Computed values

Mo2CrN in P63/mmc by PET-OMat-S (machine-learned potential) => volume per atom 12.6 Å3/atom
CrV$_{7}$ in I4/mmm, tetragonal by r²SCAN => volume per atom 13.0 Å3/atom
Hg$_{5}$MgSeTe$_{5}$ in P3m1, trigonal, -2.25% uniaxial deformation along [1$\bar{1}$00] by MS1 (remark: doubtful: the k-mesh, or the interpolation on it, may be too coarse) => 589 nm reflectivity 36.59 %, real refractive index (589 nm) 3.256, k (589 nm) 1.558
defect chalcopyrite Ga$_{2}$HgSe$_{4}$, +3% axial strain along [001] at fixed cross-section by HSE06@PBE => calculated E$_{g}$ 1.70 eV [experiment: unstrained Ga2HgSe4 (I-4): band gap = 1.95 eV]
ZrIn$_{2}$Cl$_{6}$ in P$\bar{3}$1m, trigonal, pressurized to 3 GPa by r²SCAN+rVV10 => volume per atom 27.1 Å3/atom
Ca2Pt2Zn in Immm by HSE06 => incompressibility 82 GPa
Ag in Fm$\bar{3}$m, cubic by LDA => volume per atom 16.1 Å3/atom [experiment: volume = 17.05 Å³/atom (293 K, diffraction)]
C$_{4}$H$_{6}$Cl$_{10}$Ge$_{4}$ in P$\bar{1}$, triclinic, +1% axial strain along [010] at fixed cross-section by rVV10 => E(ε) − E(0) 0.133 meV per atom, σ (uniaxial, tension positive) 0.207 GPa
Mg$_{2}$Pb$_{2}$SSe$_{3}$ in P4mm, tetragonal, pressurized to 3 GPa by r²SCAN (remark: doubtful) => effective mass of electrons 0.30 m0
84R-SiC in R3m, rhombohedral by HSE06 => volume per atom 10.3 Å3/atom [experiment: volume = 10.34 Å³/atom (diffraction)]
Na2H2Te in C2/c by r²SCAN => volume per atom 20.0 Å3/atom
rutile VO$_{2}$ by RPA@r²SCAN => energy difference ΔE with respect to the fluorite structure -267.8 meV per atom